{"compound": "Hg2ZnSSe2", "space_group": "P3m1", "method": "PET-MAD-S 1.6 (machine-learned potential)", "remark": "without LO-TO splitting", "maximum zone-center phonon frequency (no LO-TO splitting) [cm^-1]": 311}
{"compound": "Cu2ZnSnSe3S", "space_group": "Cm", "method": "HSE06 hybrid DFT", "Cu2ZnSnS4–Cu2ZnSnSe4 mixing energy (P-42m endmembers as reference) [meV atom⁻¹]": 4.461}
{"compound": "Cd4HgSe2Te3", "space_group": "R3m", "method": "Stillinger-Weber (force field)", "compression modulus [GPa]": 46}
{"compound": "ScTaIr2", "space_group": "Pm", "method": "DFT (PBEsol)", "DOS within ~0.2 eV of E_F [states/eV per atom]": 0.611, "Fermi velocity averaged over the Fermi surface [10⁵ m/s]": 4.573, "modulus of rigidity (Hill average) [GPa]": 49.60, "VRH Young's modulus [GPa]": 138.3, "Drude plasma energy ħω_p averaged over directions [eV]": 4.932, "product of resistivity and electron mean free path, averaged over directions [10⁻¹⁶ Ω m²]": 10.67}
{"compound": "wurtzite Si0.5Ge0.5", "system": "+1.2% biaxial strain in the (0001) plane", "method": "DFT (PBEsol)", "total energy per atom referenced to zero strain [meV atom⁻¹]": 3.741, "average in-plane stress (σ_xx + σ_yy)/2 (tensile > 0) [GPa]": 2.317}
{"compound": "layered perovskite Sr2TiO4", "system": "+0.75% shear strain between [001] and [110]", "measured": "unstrained Sr2TiO4 (I4/mmm): band gap 3.25 eV (powder, photoelectrochemical photocurrent spectrum)", "method": "HSE06 hybrid DFT", "theoretical energy band gap [eV]": 3.49}
{"compound": "ordered Sn0.25Si0.125Ge0.625", "space_group": "Cm", "method": "DFT-LDA", "ΔH_f [eV per atom]": 0.05}
{"compound": "ordered Ga0.5Sc0.5YN2", "space_group": "Cm", "method": "DFT (PBEsol)", "remark": "doubtful", "ε_∞ (isotropic average)": 9.596, "direction-averaged n(0)": 3.098}
{"compound": "Hf2AlSi2", "space_group": "Immm", "method": "HSE06 hybrid DFT", "theoretical energy band gap [eV]": 0.00}
{"compound": "SrCaCdGa", "space_group": "F-43m", "method": "r2SCAN meta-GGA", "DOS within ~0.2 eV of E_F [states/eV per atom]": 0.566, "Fermi velocity averaged over the Fermi surface [10⁵ m/s]": 6.708, "Drude plasma energy ħω_p averaged over directions [eV]": 5.053, "product of resistivity and electron mean free path, averaged over directions [10⁻¹⁶ Ω m²]": 14.86}
{"compound": "Eu4CdSTe4", "space_group": "R3m", "method": "PET-OMat-S (machine-learned potential)", "ΔH_f [eV per atom]": -1.48}
{"compound": "Zn4O3S", "space_group": "I-42m", "system": "at 8 GPa", "method": "DFT (PBEsol)", "remark": "doubtful", "static relative permittivity": 9.9}
{"compound": "cubic antiperovskite Mg3NSb", "method": "DFT (PBEsol)", "compression modulus [GPa]": 84}
{"compound": "Ti2BC", "space_group": "Amm2", "method": "PET-MAD-S 1.6 (machine-learned potential)", "ΔH_f [eV per atom]": -0.84}
{"compound": "BaAu2SiTe3Se", "space_group": "P1", "method": "DFT (PBEsol)", "remark": "without LO-TO splitting", "maximum zone-center phonon frequency (no LO-TO splitting) [cm^-1]": 375}
{"compound": "Mo3Mn", "space_group": "Cmmm", "method": "HSE06 hybrid DFT", "remark": "doubtful", "ΔH_f [eV per atom]": 0.15}
{"compound": "wolframite InTaO4", "measured": "volume 11.98 Å³/atom (diffraction)", "method": "DFT-LDA", "average volume per atom [Å3/atom]": 11.7}
{"compound": "Sr2CaAg", "space_group": "P4mm", "method": "HISS", "DOS within ~0.2 eV of E_F [states/eV per atom]": 0.869}
{"compound": "Cd3Sn3BiAs2Sb3", "space_group": "Cm", "method": "HISS", "CdSnAsSb–CdSnBiSb mixing energy (R3m endmembers as reference) [meV atom⁻¹]": -2.803}
{"compound": "CsPbBr3", "space_group": "I4/mcm", "system": "+0.8% biaxial strain in the (110) plane", "method": "DFT (PBEsol)", "remark": "without LO-TO splitting", "maximum zone-center phonon frequency (no LO-TO splitting) [cm^-1]": 153}
{"compound": "GaVO4", "space_group": "Cmcm", "method": "DFT-LDA", "harmonic mean of the directional hole effective masses [m₀]": 1.703}
{"compound": "WSnO4", "space_group": "Pnna", "system": "+1.5% biaxial strain in the (100) plane", "method": "PET-OMAD-S (machine-learned potential)", "total energy per atom referenced to zero strain [meV atom⁻¹]": 3.049, "average in-plane stress (σ_xx + σ_yy)/2 (tensile > 0) [GPa]": 2.381}
{"compound": "SnGe4Si", "space_group": "Imm2", "method": "rMS-RPBEl", "ΔH_f [eV per atom]": 0.08}
{"compound": "ZnTe", "space_group": "P-3m1", "measured": "ZnTe (sphalerite, F-43m): band gap 2.2 eV", "method": "PBE0", "theoretical smallest direct gap [eV]": 2.328}